First-principles data

Calculations on VW2MoS8 (P3m1) (on the lattice of TaW2MoS8) with PBE+D3(BJ) yield a magnetization M of 0.1 μB/atom. Calculations on Ca3In2As4 (Pnnm) with r²SCAN+rVV10 (remark: doubtful: it includes the strain energy of another functional's geometry) yield an enthalpy of formation of -1.0 eV per atom. Calculations on GeSiCSn (Pm) (-0.5% biaxial strain in the (010) plane) with PBEsol yield a calculated VBM–CBM gap of 0.0 eV. Experiment gives ScF3 (Pm-3m) a volume of 16.15 Å³/atom (300 K, diffraction). With PBEsol, we obtain for scandium fluoride (ScF3) (Pm-3m) a mean atomic volume of 16 Å^3/atom. With GFN1-xTB (tight binding), we obtain for In5P2As3 (Imm2) (+0.75% biaxial strain in the (010) plane) an E_strained − E_unstrained of 0.821 meV per atom and an average of the two in-plane principal stresses (tension taken as positive) of 0.641 GPa. With LDA, we obtain for a sheet of SnSSe (remark: doubtful) a valence band maximum below the vacuum level of 6.1 eV. With MACE-MPA-0 (machine-learned potential), we obtain for Y2TaNbO8 (C2) (+3% uniaxial strain along [010]) a mean atomic volume of 13 Å^3/atom. With PBE, we obtain for Hf2ZrTiO8 (P-4m2) a lattice parameter a of 3.562 Å, a c of 10.47 Å, a D_calc of 7.802 g/cm³ and an average distance from each atom to its closest neighbor of 2.035 Å. Calculations on GeSiN2O (Cc) (-3% biaxial strain in the (010) plane) with HSE06@PBE yield a calculated minimum direct band gap of 5.888 eV. With PBE+D3(BJ), we obtain for Ga4Te3Se (P3m1) (+2% uniaxial strain along [0001]) a hole effective mass (harmonic mean over directions) of 0.179 m_0. With PBEsol, we obtain for Ca2Mn2N (P4/mmm) (-1% biaxial strain in the (001) plane) a density of states within about 0.4 eV of the Fermi energy of 0.826 states/eV per atom. Calculations on Ag2InSn (P3m1) (+1% biaxial strain in the (0001) plane) with PBEsol yield a (0001) out-of-plane strain of -0.862 %. With LDA, we obtain for RuNiSi2 (P21) (-0.8% biaxial strain in the (100) plane) a d_max from Si to its first coordination shell of 2.879 Å and a (100) out-of-plane strain of 0.807 %. Calculations on SnGe (P-6m2) with GFN1-xTB (tight binding) yield a mean atomic volume of 28 Å^3/atom. With rev-vdW-DF2, we obtain for Zr4SSe7 (Pm) a calculated VBM–CBM gap of 0.2 eV. With r2SCAN, we obtain for In5GaAlN7 (R3m) (+2.4% biaxial strain in the (0001) plane) a calculated VBM–CBM gap of 0.2 eV. With MACE-MPA-0 (machine-learned potential), we obtain for cesium sodium lanthanum chloride (Cs2NaLaCl6) (P4/mmm) a wavenumber of the lowest-lying optical phonon at the Brillouin zone centre (negative if imaginary) of -38.99 cm^-1. With r2SCAN, we obtain for Ba2FeTaO6 (P4/mmm) a density of states within about 0.2 eV of the Fermi energy of 0.139 states/eV per atom, a spin polarization near the Fermi level of -66.55 % and a maximum atom-resolved spin moment of 3.984 Bohr magnetons. With rSCAN, we obtain for Hf4TiC2N3 (R3m) (remark: doubtful: it includes the strain energy of another functional's geometry) an enthalpy of formation of -1.7 eV per atom. With PBE, we obtain for zinc-blende indium phosphide (F-43m) (-1% biaxial strain in the (001) plane) a wavenumber of the lowest-lying optical phonon at the Brillouin zone centre (negative if imaginary) of 286.1 cm^-1. Calculations on Hf3AlN (Cmcm) (+0.75% biaxial strain in the (001) plane) with PET-OMat-S (machine-learned potential) yield an E_strained − E_unstrained of 1.773 meV per atom and an average of the two in-plane principal stresses (tension taken as positive) of 2.134 GPa. Calculations on SrAg2Si2 (I4/mmm) (+2% biaxial strain in the (001) plane) with PET-MAD-S 1.6 (machine-learned potential) yield a wavenumber of the lowest-lying optical phonon at the Brillouin zone centre (negative if imaginary) of 80.08 cm^-1. Calculations on GaAlN2 (P3m1) (-2.4% biaxial strain in the (0001) plane) with PBE yield a calculated minimum direct band gap of 2.618 eV. Calculations on HfWSiC (Pmmm) with PBE yield an enthalpy of formation of 0.4 eV per atom. With r2SCAN, we obtain for Ta5NbC2N4 (Cm) (+3% uniaxial strain along [001], other dimensions held) an average distance from each atom to its closest neighbor of 2.112 Å, a smallest first-neighbour distance of tantalum of 2.062 Å and a d_max from Ta to its first coordination shell of 2.238 Å. With revPBE, we obtain for cubic perovskite PbVO3 (spins ferromagnetic) (remark: doubtful: it includes the strain energy of another functional's geometry) an enthalpy of formation of -1.7 eV per atom. Experimentally, MgGeN2 (Pna21) has a band gap of 4.28 eV (film, optical transmittance). Calculations on magnesium germanium nitride (MgGeN2) (P3m1) with GW (G₀W₀@PBE) yield a calculated VBM–CBM gap of 1.3 eV. Calculations on HfTaNbN3 (Imm2) (+2.4% uniaxial strain along [001]) with PET-OMat-S (machine-learned potential) yield a mean atomic volume of 11 Å^3/atom. Calculations on Ge3SiO8 (Cmmm) (+1.5% biaxial strain in the (001) plane, other dimensions held) with PBE yield a me* of 0.24 m_0. With PBE, we obtain for hexagonal cadmium telluride (-1.5% uniaxial strain along [0001], other dimensions held) an average distance from each atom to its closest neighbor of 2.850 Å, a smallest first-neighbour distance of tellurium of 2.850 Å and a d_max from Te to its first coordination shell of 2.854 Å. With PBEsol, we obtain for AgPd3Zn4 (R-3m) (at 4 GPa) a calculated VBM–CBM gap of 0.0 eV. Calculations on Sn2GeSi5 (Pm) (+3% biaxial strain in the (100) plane) with LDA yield an E_strained − E_unstrained of 19.32 meV per atom and an average of the two in-plane principal stresses (tension taken as positive) of 4.285 GPa.